Simulation summary

When TaRe2 (space group P-3m1) is calculated with PBEsol, the resistivity ρ at 300 K is 13.8 μΩ·cm.
We ran PBEsol on SnGeO4 (space group #119) (-3% biaxial strain parallel to (100)) and found that its isotropic aggregate V_P is 6.644 km/s, its transverse acoustic velocity v_T in polycrystalline form is 3.135 km/s and its θ_D from elastic constants is 462.8 K.
We ran PET-MAD-S 1.6 (machine-learned potential) on fluorite-type LaH2 (space group Fm-3m) and found that its V/N is 15.2 Å³ per atom. Measurements on it find a volume of 15.00 Å³/atom (diffraction).
When half-Heusler BiCuMg is calculated with PET-OMAD-S (machine-learned potential), the V/N is 21.2 Å³ per atom.
When cristobalite-type boron arsenate is calculated with AM05, the V/N is 11.8 Å³ per atom. In the lab, BAsO4 (I-4) shows a volume of 11.26 Å³/atom (diffraction).
When β-gallium nitride is calculated with PET-OMAD-S (machine-learned potential), the average lattice thermal conductivity at 300 K is 184.4 W/(m K) and the lattice thermal conductivity (κ_xx + κ_yy + κ_zz)/3 at 300 K with one isotope per element is 241.2 W/(m K). As measured, GaN (hexagonal, P63mc) has a thermal conductivity of 210 W/(m K).
We ran PBEsol on AlYGe (space group #109) (at the lattice parameters of LaAlGe) (remark: doubtful) and found that its N(E) within ~0.2 eV of E_F is 0.220 states/eV per atom.
We ran PBE on Nb3HfC4 (space group #221) and found that its V/N is 11.5 Å³ per atom.
When B2 AlIr (space group #221) is calculated with PET-OMat-S (machine-learned potential) (remark: without LO-TO splitting), the highest phonon wavenumber at q = 0 (without LO–TO splitting) is 279 cm-1.
When hexagonal lithium peroxide (at 6 GPa) is calculated with PBEsol, the V/N is 7.5 Å³ per atom. Experimentally, LiO (P63/mmc) at ambient pressure has a volume of 8.37 Å³/atom (diffraction).
We ran PBEsol on Mg3Sb2 (space group P-3m1) (-2% uniaxial strain along [11-20]) and found that its lowest q = 0 optical phonon frequency ν_opt (minus sign if imaginary) is 75.05 cm-1.
We ran PBE+D3(BJ) on AlBP2 (space group #115) (at 15 GPa) and found that its V/N is 14.0 Å³ per atom.
We ran PET-OMAD-S (machine-learned potential) on kotulskite (palladium monotelluride) (at 2 GPa) and found that its V/N is 20.8 Å³ per atom. As measured, PdTe (P63/mmc) at ambient pressure has a volume of 21.17 Å³/atom (diffraction).
When β-lithium aluminide (space group #227) (at 10 GPa) is calculated with r²SCAN, the resistivity ρ at 300 K is 32.3 μΩ·cm. In experiments on LiAl (Fd-3m) at ambient pressure, the resistivity is 21 μΩ cm (295 K).
We ran LDA on zinc-blende AlP (space group F-43m) (+0.8% uniaxial strain along [001]) and found that its theoretical E_g^dir is 3.184 eV. When unstrained AlP (F-43m) is measured, the smallest direct gap is 3.6 eV (298 K, at zone centre).
When CuCo2Nb (space group #123) is calculated with PBE, the N(E) within ~0.2 eV of E_F is 0.672 states/eV per atom and the ⟨v_F⟩ is 1.747 10⁵ m/s.